Simulation summary

| crystal | symmetry | method | remark | formation energy [eV/atom] | experimental value |
|---|---|---|---|---|---|
| ErPt | Pnma | PET-OMat-S (machine-learned potential) | - | -1.30 | formation enthalpy -237 kJ/mol (powder, direct synthesis calorimetry) |
| Nb2Au | P4/nmm | PBEsol | - | -0.13 | - |
| VWSn | I4/mmm | HSE06 | doubtful: it includes the strain energy of another functional's geometry | -0.02 | - |
| PdAl3 | Pnma | r2SCAN-L | doubtful: it includes the strain energy of another functional's geometry | -0.43 | - |